First-principles data

trigonal titanium dioxide (#154); LAK; cell volume per atom 20.1 Å^3/atom [observed: TiO2 (P42/mnm): volume = 10.41 Å³/atom (diffraction)]
GeSi2 (P3m1), -0.8% biaxial strain in the (11-20) plane; Tersoff (force field) (remark: without LO-TO splitting); top zone-centre optical mode 523 cm⁻¹
SnGe2SiO8 (P3); LAK (remark: doubtful: it includes the strain energy of another functional's geometry); formation energy from the elements -2.00 eV atom⁻¹
rhombohedral antimony telluride (#166), pressurized to 3 GPa; r²SCAN+rVV10 (remark: without LO-TO splitting); top zone-centre optical mode 179 cm⁻¹ [observed: Sb2Te3 (rhombohedral, R-3m) at ambient pressure: highest zone-centre phonon = 165 cm⁻¹ (Raman spectroscopy)]
orthorhombic gold(III) selenide (#43); SevenNet-0 (machine-learned potential) (remark: doubtful: it relaxed to a cell whose proportions differ from the given one's by over 8%); formation energy from the elements -0.04 eV atom⁻¹
Ga2AlN3 (P3m1), P3m1 order with 33% unlike pairs; SCAN (remark: doubtful: it includes the strain energy of another functional's geometry); ΔE relative to the P63mc configuration -0.124 meV atom⁻¹
trigonal Al$_{2}$Zn (#164); PET-OMAD-S (machine-learned potential); cell volume per atom 15.6 Å^3/atom
monoclinic Cu$_{2}$GeO$_{2}$ (#15); MACE-MPA-0 (machine-learned potential); lowest Γ-point phonon frequency excluding acoustic modes (imaginary reported as negative) 39.59 cm⁻¹
CuAu-ordered AlGaN2 (P-4m2); TASK; electron effective mass m* 0.27 m0
monoclinic ordered Cd$_{0.75}$Hg$_{0.25}$S (#8); r2SCAN; theoretical energy gap 1.12 eV
tetragonal Bi$_{4}$As (#139); PBE; elastic constant C$_{44}$ 14.11 GPa
costibite cobalt antimony sulfide, biaxially strained by -2% in the (100) plane; optB88-vdW; strain energy E$_{s}$ 10.66 meV atom⁻¹; average in-plane stress (σ$_{xx}$ + σ$_{yy}$)/2 (tensile > 0) -5.034 GPa
orthorhombic GeSi$_{2}$O$_{6}$ (#21); HSE06@PBE; theoretical energy gap 6.68 eV
cubic platinum diarsenide (#205); MACE-MPA-0 (machine-learned potential) (remark: without LO-TO splitting); top zone-centre optical mode 273 cm⁻¹
rhombohedral BiSbSe$_{3}$ (#160), ordered R3m structure with 50% unlike-atom pairs; PBE+D3(BJ); crystallographic density D$_{x}$ 6.932 g/cm³; ⟨d$_{NN}$⟩ 2.835 Å; a-axis lattice constant 8.170 Å; length of lattice vector c 28.23 Å
In$_{6}$Se$_{5}$S, 2D slab; LDA; VBM depth below vacuum 6.03 eV